{"compound": "FeMnPtPd2Ni3", "space_group": "Pm, No. 6", "system": "at a pressure of 4.5 GPa", "method": "hybrid DFT (HSE06)", "remark": "doubtful: the cell isn't fully relaxed", "magnetization M [μ_B/atom]": 1.39}
{"compound": "Fe5Ir4", "space_group": "I4/mmm, No. 139", "method": "DFT (LDA)", "remark": "not the ground state", "magnetization M [μ_B/atom]": 0.62}
{"compound": "beta-oxygen (O)", "method": "TPSS", "magnetization M [μ_B/atom]": 1.00}
{"compound": "MnFe4Pt3", "space_group": "Pm, No. 6", "system": "-2% equibiaxial strain in (001)", "method": "DFT (PBEsol)", "magnetization M [μ_B/atom]": 0.00}
{"compound": "GdVO4", "space_group": "I41/amd, No. 141", "system": "+1.5% uniaxial deformation along [110]", "method": "hybrid DFT (HSE06)", "magnetization M [μ_B/atom]": 1.17}
{"compound": "Ru3Co3Ni2", "space_group": "Immm, No. 71", "system": "cell parameters taken from Fe3Co3Ni2", "method": "DFT (PBEsol)", "magnetization M [μ_B/atom]": 0.58}
{"compound": "Ni2V2O7", "space_group": "C2/c", "method": "DFT (r2SCAN)", "remark": "not the ground state", "magnetization M [μ_B/atom]": 0.36}
{"compound": "Pd3NiAu2", "space_group": "P4/mmm, No. 123", "system": "AFM stacking of FM (110) layers", "method": "MS-PBEl", "magnetization M [μ_B/atom]": 0.00}
{"compound": "Ti2CrN3", "space_group": "I4/mmm, No. 139", "method": "DFT (PBEsol)", "magnetization M [μ_B/atom]": 0.32}
{"compound": "BaMn2As2O", "space_group": "P4/mmm, No. 123", "system": "moments aligned in the same direction", "method": "hybrid DFT (HSE06)", "magnetization M [μ_B/atom]": 1.49}
{"compound": "TaMnSe5", "space_group": "P21/m", "method": "r²SCAN+rVV10", "remark": "not the ground state", "magnetization M [μ_B/atom]": 0.55}
{"compound": "YFe2O6", "space_group": "P-31m, No. 162", "method": "WC", "magnetization M [μ_B/atom]": 0.56}
{"compound": "FeCo4Ga3", "space_group": "R-3m, No. 166", "method": "DFT (r2SCAN)", "magnetization M [μ_B/atom]": 0.77}
{"compound": "Cd2EuSb2", "space_group": "P-3m1, No. 164", "method": "hybrid DFT (HSE06)", "magnetization M [μ_B/atom]": 1.40, "observed": "saturation moment per atom = 1.4 μB (trigonal, single crystal, in a saturating field, 2 K, isothermal magnetisation)"}
{"compound": "PuGa2", "space_group": "P6/mmm, No. 191", "method": "PBEsol+SOC", "magnetization M [μ_B/atom]": 1.64}
{"compound": "Ni4SnSiO8", "space_group": "F-43m, No. 216", "system": "up-up-down-down magnetic structure", "method": "DFT (r2SCAN)", "magnetization M [μ_B/atom]": 0.00}
{"compound": "Cu4MnNiGe2S8", "space_group": "Amm2, No. 38", "method": "hybrid DFT (HSE06)", "magnetization M [μ_B/atom]": 0.44}
{"compound": "Mn5Fe2Ni3", "space_group": "P4/mmm, No. 123", "method": "DFT (PBEsol)", "magnetization M [μ_B/atom]": 1.90}
{"compound": "CoAuAgIn", "space_group": "F-43m, No. 216", "method": "BLYP", "remark": "not the ground state", "magnetization M [μ_B/atom]": 0.35}
{"compound": "Co4PtSi5", "space_group": "P4/m", "method": "HISS", "magnetization M [μ_B/atom]": 0.32}
{"compound": "V2AlB2", "space_group": "Cmmm, No. 65", "system": "cell parameters taken from Mn2AlB2", "method": "DFT (r2SCAN)", "magnetization M [μ_B/atom]": 0.24}
{"compound": "CoNi2", "space_group": "P-3m1", "method": "DFT (PBEsol)", "magnetization M [μ_B/atom]": 0.98}
{"compound": "CrFe3S4", "space_group": "P-43m", "method": "OFR2", "remark": "doubtful", "magnetization M [μ_B/atom]": 1.00}
{"compound": "β-FeB", "method": "WC", "magnetization M [μ_B/atom]": 0.59, "observed": "saturation moment per atom = 0.56 μB (FeB type, bulk magnetic measurements)"}